formula & symmetry & method & result & lab value \\
\hline
PbZnP2O7 & P21/c & r²SCAN + SOC & r2SCAN gap with the coupling 4.43 eV & - \\
Y4ZnInO & Cmcm, No. 63 & r2SCAN & reflectance (450 nm) 49 %; reflectance (550 nm) 50 %; reflectance (633 nm) 54 %; reflectance (650 nm) 54 % & - \\
AgAl7 & Fm-3m & r2SCAN & elastic constant (C11) 143 GPa; elastic constant (C12) 69.6 GPa; elastic constant (C44) 54.6 GPa & - \\
PaO2Br & Cmcm, No. 63 & r²SCAN shifted to the HSE06 gap + SOC & refractive index at long wavelengths 2.05; electronic permittivity 4.20; refractive index at 589 nm 2.12; birefringence at long wavelengths 0.114; birefringence at 589 nm 0.154; Abbe number 19 & - \\
RuAs3O9 & P-1 & r2SCAN & mean Bader basin volume (Ru) 11.9 Å³; mean Bader basin volume (As) 8.1 Å³; mean Bader basin volume (O) 16.1 Å³ & - \\
Rb(UO2)2(C2O4)2(OH)·2H2O & P2_1/m, No. 11 & r²SCAN+U & density 3.85 g/cm³ & - \\
Hf5Bi & Cmmm, No. 65 & r2SCAN & electrons per atom (filled shells, Hf 5d) 3.1; band centre from the Fermi level (filled shells, Hf 5d) -1.72 eV; electrons per atom (filled shells, Bi 6s) 1.5; band centre from the Fermi level (filled shells, Bi 6s) -12.15 eV; electrons per atom (filled shells, Bi 6p) 3.6; band centre from the Fermi level (filled shells, Bi 6p) -4.02 eV & - \\
CsC2N5 & C2/c, No. 15 & r²SCAN + SOC & valence spin splitting 0.00 meV; valence spin splitting coefficient α 0.00 eV Å; conduction spin splitting 0.00 meV; conduction spin splitting coefficient α 0.00 eV Å & - \\
NaMnBr2Cl & Cmcm, No. 63 & r²SCAN+U+rVV10 & nearest neighbours (Mn–Cl) 2.57 Å; nearest neighbours (Mn–Br) 2.69 Å; nearest neighbours (Na–Cl) 2.79 Å & - \\
La4SiBr6 & Pbam, No. 55 & r²SCAN+rVV10 & volume 39.0 Å³/atom & - \\
Rb2Ca2USe6 & C2/m, No. 12 & r²SCAN+rVV10 & mean Bader charge (Rb) 0.81 e; mean Bader charge (Ca) 1.49 e; mean Bader charge (U) 2.02 e; mean Bader charge (Se) -1.10 e & - \\
Pd12Pt6Sn & R-3, No. 148 & r2SCAN & magnetic moment 0.20 μB/atom & - \\
alpha-PbBiVO5 & - & r2SCAN & shear modulus 17.6 GPa; Young's modulus 42.3 GPa; Poisson ratio 0.20; density 7.03 g/cm³; hydrostatic bulk modulus 12.6 GPa; universal anisotropy index 11 & - \\
V2Cr13 & P-1, No. 2 & r2SCAN & states at the Fermi level 0.51 per eV per atom & - \\
La4Sn2C & I4/mmm & r2SCAN & field gradient Vzz (Sn) -7.90 ×10²¹ V/m²; field gradient's asymmetry (Sn) 0.00; field gradient Vzz (C) 1.25 ×10²¹ V/m²; field gradient's asymmetry (C) 0.00 & - \\
C8H4F4N2O & P-1, No. 2 & r²SCAN+rVV10 & volume 10.0 Å³/atom & volume = 11.01 Å³/atom (296 K, diffraction) \\
Li2CrUSe4 & P2/m, No. 10 & r2SCAN & calculated whole band gap of the insulating spin 2.41 eV & - \\
Y5Rh2Pt2 & Cmce, No. 64 & r2SCAN & formation energy -1.00 eV/atom & - \\
Ti6FeS2 & P-62m, No. 189 & r2SCAN & site moments (Fe) 1.01 μB & - \\
CoGaIO6 & P-31c & r2SCAN & mean Bader basin volume (Co) 9.5 Å³; mean Bader basin volume (Ga) 6.9 Å³; mean Bader basin volume (I) 8.5 Å³; mean Bader basin volume (O) 12.1 Å³ & - \\
Ir3Ga2B & Pmm2, No. 25 & r2SCAN & electrons per atom (filled shells, Ir 5d) 8.0; band centre from the Fermi level (filled shells, Ir 5d) -3.30 eV; electrons per atom (filled shells, Ga 4s) 1.0; band centre from the Fermi level (filled shells, Ga 4s) -7.89 eV; electrons per atom (filled shells, Ga 4p) 2.1; band centre from the Fermi level (filled shells, Ga 4p) -4.82 eV & - \\
K3WO(SH)S3 & Pmn2_1, No. 31 & HSE06 & calculated band gap 3.27 eV & - \\
Ba2MgAu & P4/mmm, No. 123 & r2SCAN & states at the Fermi level per eV per atom of its element (Ba 5d) 1.36; states at the Fermi level per eV per atom of its element (Au 5d) 0.081 & - \\
CaZn2N2 & P-3m1 & r2SCAN & mean Bader basin volume (Ca) 11.5 Å³; mean Bader basin volume (Zn) 10.8 Å³; mean Bader basin volume (N) 14.1 Å³ & - \\
CaAgF3 & Pnma, No. 62 & r2SCAN & elastic constant (C11) 112 GPa; elastic constant (C12) 49.5 GPa; elastic constant (C13) 68.7 GPa; elastic constant (C22) 98.4 GPa; elastic constant (C23) 47.1 GPa; elastic constant (C33) 89.3 GPa & - \\
CaPd5Au2 & I4/mmm, No. 139 & r2SCAN & bulk modulus 141 GPa & - \\
AgCu2F8 & P2_1/c, No. 14 & r²SCAN shifted to the HSE06 gap & calculated onset above band gap 0.03 eV; onset of direct absorption at 10 per μm 2.88 eV; direct absorption at 589 nm 0.00 per μm; efficiency of an ideal solar cell 0.5 μm thick by direct absorption 10.5 % & - \\
Tl3ThSb3Se8 & R-3m, No. 166 & r²SCAN+rVV10 & field gradient Vzz (Sb) 2.74 ×10²¹ V/m²; field gradient's asymmetry (Sb) 0.16; quadrupole coupling size (Sb) 35.9 MHz; highest NQR line (Sb) 10.7 MHz & - \\
LiYP4O12 & C2/c & HSE06 & calculated least direct gap 8.15 eV; calculated band gap with spin-orbit coupling 8.13 eV & - \\
Y4CoCu3 & P4/mmm, No. 123 & r2SCAN & shear modulus 38.1 GPa; Young's modulus 97.4 GPa; Poisson ratio 0.28; density 6.13 g/cm³; hydrostatic bulk modulus 73.5 GPa; universal anisotropy index 0.00 & - \\
Ag2MgTeS4 & Imma, No. 74 & r2SCAN & permittivity at 633 nm (ε1) 9.0; permittivity at 633 nm (ε2) 19 & - \\
Mn2Ni3Ge & R-3m & r2SCAN & electrons per atom (filled shells, Ge 4p) 3.3; band centre from the Fermi level (filled shells, Ge 4p) -4.74 eV & - \\